Computed values

| Compound | Space group | System | lab value | Theory | Remark | Result |
|---|---|---|---|---|---|---|
| hexagonal ErPt2Ga | P63/mmc | - | - | DFT-r2SCAN | 4f moments left out | total magnetic moment per atom 0.00 μ_B/atom |
| orthorhombic LiNiVO4 | Pnma | - | - | r2SCAN+U | - | calculated band gap 3.24 eV |
| orthorhombic Fe13Cu2Si4 | Cmmm | - | - | DFT-r2SCAN | - | calculated band gap 0.00 eV |
| tetragonal Cs3Al12O5N9 | P-42m | - | - | r2SCAN+rVV10 | - | formation enthalpy -1.89 eV atom⁻¹ |
| orthorhombic EuSc22HfTe12Se24(010) surface | Pmm2 | - | - | r2SCAN+rVV10 | - | specific surface energy 0.50 J m⁻² |
| orthorhombic HoPt | Pnma | - | - | DFT-r2SCAN | - | G-modulus 37 GPa; elastic modulus 100 GPa |
| tetragonal Na2Nb4O5Cl2(001) surface | I4/mmm | slab: large | - | BEEF-vdW, on RPBE's structures | - | BEEF-vdW adsorption energy of CO -0.22 eV |
| rhombohedral Sb4Te2Se | R-3m | - | - | DFT-HSE06 | - | calculated band gap 0.00 eV |
| orthorhombic Au17InAl18S36 | Amm2 | - | - | B3LYP | - | formation enthalpy -0.90 eV atom⁻¹ |
| monoclinic B8SbAs5P2 | Pm | - | - | DFT-HSE06 | - | calculated direct band gap 1.66 eV; calculated band gap including spin-orbit coupling 1.60 eV |
| orthorhombic Zr3NiPt2In2Te | Imm2 | - | - | DFT-PBEsol | - | mean atomic volume 20.5 A^3/atom |
| Ta2O5 | I4/mmm | no spin | Ta2O5 (Amm2): band gap = 4.0 eV (powder, diffuse reflectance); Ta2O5 (phase not stated): density = 8.02 g/cm³ | DFT-HSE06 | - | calculated direct band gap 3.24 eV; D_calc 7.42 g/cm3 |